Computed values

## intermetallic NiPtSn2 (space group P-3m1, no. 164)
hybrid DFT (HSE06) results
lowest ω_opt(Γ) (< 0 if imaginary): 122.6 cm^-1

## CaMgGe (calcium magnesium germanide) (space group P4/nmm, no. 129)
DFT (r2SCAN) results
lowest ω_opt(Γ) (< 0 if imaginary): 113.1 cm^-1

## chalcopyrite MgSiP2, uniaxial [110] strain of -1%
DFT (r2SCAN) results
lowest ω_opt(Γ) (< 0 if imaginary): 130.8 cm^-1
average high-frequency dielectric constant: 7.708
orientationally averaged refractive index in the long-wavelength limit: 2.776
measured: unstrained MgSiP2 (I-42d): electronic permittivity 7.423 (single crystal, in the basal plane, ellipsometry)

## VPd2Pt (space group P4/mmm), -2.4% biaxial strain in the (100) plane
DFT (r2SCAN) results
lowest ω_opt(Γ) (< 0 if imaginary): 115.0 cm^-1

## intermetallic TaCu3 (space group Pm-3m, no. 221)
rev-vdW-DF2 results
lowest ω_opt(Γ) (< 0 if imaginary): 101.5 cm^-1

## BaCu2O2 (barium copper oxide) (space group I41/amd, no. 141)
PET-OMat-S (machine-learned potential) results
lowest ω_opt(Γ) (< 0 if imaginary): 46.78 cm^-1

## Ru2PtPd (space group P4/mmm)
DFT (r2SCAN) results
lowest ω_opt(Γ) (< 0 if imaginary): 117.4 cm^-1

## intermetallic Nb5V (space group C2/m, no. 12)
DFT (PBEsol) results
lowest ω_opt(Γ) (< 0 if imaginary): 119.1 cm^-1

## LiAlO2 (lithium aluminum oxide) (space group I-42d, no. 122)
hybrid DFT (HSE06) results
lowest ω_opt(Γ) (< 0 if imaginary): 305.0 cm^-1

## T′-La2CuO4 (space group I4/mmm), +3% biaxial strain in the (110) plane
DFT (PBEsol) results
lowest ω_opt(Γ) (< 0 if imaginary): 101.0 cm^-1

## In2SbSe (space group P4/mmm, no. 123), at the lattice parameters of In2SbTe
DFT (r2SCAN) results
lowest ω_opt(Γ) (< 0 if imaginary): -52.85 cm^-1

## GePb9 (space group R3m, no. 160)
DFT (PBEsol) results
lowest ω_opt(Γ) (< 0 if imaginary): 12.46 cm^-1

## InBSb2 (space group P-4m2)
DFT (r2SCAN) results
lowest ω_opt(Γ) (< 0 if imaginary): 27.10 cm^-1

## Sb4AlNAs4 (space group I-4, no. 82)
rev-vdW-DF2 results
lowest ω_opt(Γ) (< 0 if imaginary): 55.48 cm^-1

## CV2 (space group P-3m1), +3.6% shear strain between [0001] and [1-100]
DFT (PBEsol) results
lowest ω_opt(Γ) (< 0 if imaginary): 213.1 cm^-1

## Ga2SiS (space group I-42d)
DFT (PBEsol) results
lowest ω_opt(Γ) (< 0 if imaginary): 77.82 cm^-1
average high-frequency dielectric constant: 12.07
orientationally averaged refractive index in the long-wavelength limit: 3.474

## intermetallic PdAg7 (space group Fm-3m, no. 225)
DFT (PBEsol) results
lowest ω_opt(Γ) (< 0 if imaginary): 80.16 cm^-1
dimensionless electron–phonon coupling λ_el-ph: 0.084
300 K electron mean free path: 65.54 nm

## intermetallic Cu2Al (space group I4/mmm, no. 139)
DFT (PBEsol) results
lowest ω_opt(Γ) (< 0 if imaginary): 195.3 cm^-1

## Ag2PdS2 (silver palladium sulfide) (space group Cmc21, no. 36), at the lattice parameters of Na2PdS2
SevenNet-l3i5 (machine-learned potential) results
lowest ω_opt(Γ) (< 0 if imaginary): -31.38 cm^-1

## BaCuGaSi2 (barium copper gallium silicide) (space group I-4m2, no. 119)
DFT (PBEsol) results
lowest ω_opt(Γ) (< 0 if imaginary): 43.90 cm^-1

## YP5 (space group P21/m), +1.6% uniaxial strain along [010], other dimensions held
hybrid DFT (HSE06) results
lowest ω_opt(Γ) (< 0 if imaginary): 104.3 cm^-1

## Y3Si2 (yttrium silicide) (space group P4/mbm, no. 127)
DFT (PBEsol) results
lowest ω_opt(Γ) (< 0 if imaginary): 92.08 cm^-1
phonon resistivity ρ_ph perpendicular to c at T = 300 K: 80.80 μΩ cm
phonon-induced electrical resistivity in the c direction at 300 K: 94.41 μΩ cm
dimensionless electron–phonon coupling λ_el-ph: 0.516
300 K electron mean free path: 2.563 nm

## MAX-phase Mo2GaC, +1% isotropic strain within the (0001) plane
DFT (PBEsol) results
lowest ω_opt(Γ) (< 0 if imaginary): 81.98 cm^-1

## YAlO2S (space group P4mm, no. 99), at the lattice parameters of BiAlO2S
DFT-LDA results
lowest ω_opt(Γ) (< 0 if imaginary): 185.3 cm^-1